Simulation summary

Within r2SCAN+U, by a search for non-collinear orders, Fe₁₁O₁₂ (P-1, triclinic) is found to have a total magnetic moment allowing for noncollinear order of 0.00 μB per formula unit.
The (11-20) surface plane of GeNTi₆ (R-3m, rhombohedral) was studied in DFT (r2SCAN), where its surface energy σ equals 2.36 J m-2.
BiCoTi (F-43m, cubic) was studied in DFT (PBEsol), where its formation energy from the elements equals -0.35 eV per atom.
Within G0W0@HSE06 with spin-orbit coupling, Ba₂Bi₂O₅ (P2₁/c, monoclinic) is found to have an E_inv (G0W0, negative for inverted bands) of 3.51 eV and a class margin from G₀W₀ quasiparticle energies of 3.51 eV.
Within hybrid DFT (HSE06), BeN₂Sr₂ (C2/m, monoclinic) is found to have a calculated band-gap energy of 1.36 eV.
Within r2SCAN+rVV10, GaInMgTe₄ (I-4, tetragonal) is found to have a total magnetic moment per atom of 0.00 μB/atom.
double perovskite CoO₆Sr₂Te (transition: Néel) was studied in HSE06 fit to orders, Monte Carlo, where its Néel temperature TN from a fit to HSE06 energies of magnetic orderings equals 15 K. As measured, it has a Néel temperature of 15 K (on a powder).
GeMgRh₂ (Fm-3m, cubic) was studied in DFT (r2SCAN), where its total magnetic moment per atom equals 0.00 μB/atom.